Task: estimate the G₀W₀@r2SCAN result for CsB3O5 in Cc (start: r²SCAN).
Answer: G0W0-corrected r2SCAN minimum direct band gap 8.65 eV and r2SCAN-based G0W0 direct–fundamental gap difference 0.16 eV
Experiment gives CsB3O5 (P212121) an optical gap of 7.42 eV (absorption edge).

Task: estimate the r2SCAN+rVV10 result for Ag2YLaAs4 in Cm.
Answer: calculated density 7.20 g/cm³, cohesive energy 4.30 eV atom⁻¹ and total density of states (TDOS) at EF 0.135 per eV per atom

Q: What does r2SCAN+rVV10 give for Zn4ThBaSi4 in P4/mmm?
A: The formation energy is -0.37 eV atom⁻¹.

Q: What does r2SCAN give for ReHfBa2O6 in P4/mmm?
A: The total magnetic moment per atom is 0.00 μB/atom.

Q: What does the learned potential PET-MAD, at its own relaxed structure and not DFT's give for Sn2CaCl6 in Amm2?
A: The volume of the structure optimised with an ML potential alone is 25.59 Å³/atom, the ΔEf (MLIP-only relaxation) is -1.657 eV atom⁻¹ and the energy relative to competing phases after MLIP-only relaxation is 22 meV/atom.

Task: estimate the PBE result for AlTiNi2 in Fm-3m.
Answer: total magnetic moment per atom 0.00 μB/atom

Task: estimate the r2SCAN result for Cu3Sb in Fm-3m.
Answer: calculated density 8.84 g/cm³, E_hull (compound itself excluded from the hull) 210 meV/atom, cohesive energy 3.35 eV atom⁻¹ and total density of states (TDOS) at EF 0.26 per eV per atom

Q: What does PBE give for vacancy-ordered double perovskite Cs2TeI6?
A: The V/N is 49.0 Å³/atom.

Q: What does r2SCAN give for CoFeRe2Si2 in Ama2?
A: The compression modulus is 324 GPa.

Q: What does r2SCAN+rVV10 give for ZnNa2Se2 in Ibam?
A: The total magnetic moment per atom is 0.00 μB/atom.

Task: estimate the r2SCAN result for Mn4RbAsSe3 in Amm2.
Answer: largest atomic magnetic moment 4.03 Bohr magnetons, magnetization 0.00 T and energy by which FM order is favored over the best competing order -422 meV per magnetic atom

Task: estimate the r2SCAN result for Ni2Ce3Si2N3 in I4/mmm.
Answer: theoretical Eg 0.00 eV

Task: estimate the PBE result for Cs2SeCl6 in Fm-3m.
Answer: V/N 33.7 Å³/atom
In experiments on Cs2SeCl6 (Fm-3m), the volume is 30.00 Å³/atom (diffraction).

Task: estimate the HSE06 result for Fe4Ac3LaO12 in Im-3m.
Answer: total magnetic moment per atom 0.00 μB/atom

Task: estimate the PBEsol+DMFT at 600 K, paramagnetic result for TaTiO4 in Cmmm (double counting: following, kelvin: 600).
Answer: DMFT-calculated electronic gap of the paramagnet 0.0 eV, m*/m_DFT from DMFT 4.4, DMFT Sommerfeld coefficient Cel/T per formula unit 59.2 mJ/(mol K²), largest dynamically screened local magnetic moment along a single axis in the paramagnetic phase (DMFT) 0.8 Bohr magnetons and largest single-axis instantaneous local moment from dynamical mean-field theory 1.33 Bohr magnetons

Task: estimate the r2SCAN result for ordered Na0.5Li0.5BeAs in P-3m1.
Answer: V/N 17.1 Å³/atom

Q: What does r2SCAN give for WTi5Si4 in P4/m?
A: The calculated density is 5.99 g/cm³, the E_hull (compound itself excluded from the hull) is -19 meV/atom, the cohesive energy is 5.77 eV atom⁻¹ and the total density of states (TDOS) at EF is 0.45 per eV per atom.

Q: What does r2SCAN give for Al4Ba in I4/mmm?
A: The calculated density is 3.45 g/cm³, the E_hull (compound itself excluded from the hull) is -106 meV/atom, the cohesive energy is 3.56 eV atom⁻¹ and the total density of states (TDOS) at EF is 0.23 per eV per atom.
When it is measured, the density is 3.54 g/cm³ (X-ray density).

Q: What does r2SCAN+D4 give for N2S5O7 in P1?
A: The V/N is 16.9 Å³/atom.

Task: estimate the r2SCAN+rVV10 result for RhY3Te4 in R3m.
Answer: theoretical Eg 0.56 eV

Task: estimate the r2SCAN result for CoCs4O2Te in Imm2.
Answer: total magnetic moment per atom 0.00 μB/atom

Q: What does r2SCAN give for Mn2Ag15O3 in P-3m1?
A: The total magnetic moment per atom is 0.00 μB/atom.

Task: estimate the r2SCAN result for Gd3Ca4At17 in C2/m.
Answer: theoretical lowest direct bandgap 2.15 eV

Task: estimate the r2SCAN result for Li4BeAs2 in R3m.
Answer: total magnetic moment per atom 0.00 μB/atom

Task: estimate the r2SCAN+U result for PdNiNa2F6 in R3.
Answer: largest atomic magnetic moment 1.73 Bohr magnetons and magnetization 0.00 T

Task: estimate the PBE result for CaTaB4 in P6/mmm.
Answer: total magnetic moment per atom 0.00 μB/atom

Task: estimate the r2SCAN+U result for Hg2WO4 in C2/c.
Answer: calculated density 9.28 g/cm³ and E_hull (compound itself excluded from the hull) 10 meV/atom

Task: estimate the HSE06 result for AlRb3F6 in Fm-3m.
Answer: theoretical Eg 8.49 eV

Task: estimate the r2SCAN+rVV10 result for GdK3F6 in P21/m.
Answer: calculated density 4.08 g/cm³, E_hull (compound itself excluded from the hull) 50 meV/atom and cohesive energy 4.79 eV atom⁻¹

Q: What does PBEsol+DMFT at 600 K with U = 8.3 eV give for Ti3VO8 in Cmmm (u: 8.3, double counting: following, kelvin: 600)?
A: The magnetic-ion contribution to the states at the poorer edge of the DMFT gap (0 if there is no gap or a wide band sets it) is 66 %.

Q: What does r2SCAN give for double perovskite Sr2NiTeO6 in C2/m?
A: The V/N is 12.4 Å³/atom.
When it is measured, the volume is 12.33 Å³/atom (diffraction).

Q: What does r2SCAN give for the (311) face of Ni2Y in Fd-3m (spin-restricted)?
A: The surface energy σ is 1.65 J m-2.